Calculated properties

1T-ZrS2 [P-3m1] by hybrid DFT (HSE06) => computed E_gap 1.88 eV [experiment: band gap = 1.68 eV (n-type)]
Cu3SCl [Pm-3m] by DFT (r2SCAN) => computed E_gap 1.97 eV
Mo2NbRbTe3 [#11] by hybrid DFT (HSE06) => computed E_gap 0.24 eV
K2H2S3O11 [C2] by hybrid DFT (HSE06) => computed E_gap 7.37 eV
Ca5Sn3 [I4/mcm] by DFT (r2SCAN) => computed E_gap 0.00 eV
MnTmGe [#62] by DFT (r2SCAN) (remark: 4f levels left out) => computed E_gap 0.00 eV
Te2SO7 [#31] by hybrid DFT (HSE06) => computed E_gap 4.96 eV
Li3PO2F4 [#40] by an optimally tuned hybrid => computed E_gap 11.46 eV
ScBC2N2 [#166] by DFT (r2SCAN) => computed E_gap 0.00 eV
Mn7O12As [#115] by DFT (r2SCAN) => computed E_gap 0.00 eV
LuTbCl6 [#174] by vdW-DF-cx (remark: 4f levels left out) => computed E_gap 4.05 eV
GaZnCuS3 [#20] by DD-r²SCANH with spin-orbit coupling => computed E_gap 2.59 eV
Li4O3 [#166] by hybrid DFT (HSE06) => computed E_gap 5.26 eV
HfMgRb2O4 [#10] by G0W0 with spin-orbit coupling => computed E_gap 5.64 eV
H3B7O9 [#146] by DFT (PBE) => computed E_gap 5.77 eV
BeMg2TeO6 [#62] by DD-r²SCANH with spin-orbit coupling => computed E_gap 6.44 eV
Lu3SbF12 [#146] by hybrid DFT (HSE06) => computed E_gap 6.72 eV
As2TeSe2 [#1] by r²SCAN+D4 => computed E_gap 0.90 eV [experiment: As2TeSe2 (amorphous): optical gap = 1.01 eV (optical absorption edge)]
Gd2O2Te [#164] by hybrid DFT (HSE06) => computed E_gap 1.54 eV
CdP4 [#14] by DFT (PBE) => computed E_gap 0.46 eV [experiment: band gap = 0.91 eV]
Na2KSb [#225] by HSEsol => computed E_gap 1.45 eV [experiment: band gap = 1.0 eV (cubic, AlCu2Mn type, p-type)]
ordered Cs0.5Na0.5Te [#194] by r²SCAN+rVV10 => computed E_gap 0.52 eV
VNbO4 [#65] by DFT (r2SCAN) => computed E_gap 0.22 eV
KBiSCl2 [P21/m] by hybrid DFT (HSE06) => computed E_gap 2.46 eV
SnCo4Mn2Ge [#166] by DFT (r2SCAN) => computed E_gap 0.00 eV
PbRbCl3 [#173] by hybrid DFT (HSE06) => computed E_gap 5.03 eV
RuLiB [#113] by DFT (r2SCAN) => computed E_gap 0.00 eV
LuLaS3 [#63] by r²SCAN+rVV10 => computed E_gap 1.00 eV
AgLi3I4 [#215] by HSEsol => computed E_gap 4.19 eV
RhSr2H5 [#129] by an optimally tuned hybrid with spin-orbit coupling => computed E_gap 1.55 eV
n = 2 Ruddlesden–Popper Ti2Sr3O7 by hybrid DFT (HSE06) => computed E_gap 3.44 eV [experiment: band gap = 3.14 eV (powder, UV-visible diffuse reflectance)]
NiK2Se2 [#71] by DD-r²SCANH with spin-orbit coupling => computed E_gap 2.38 eV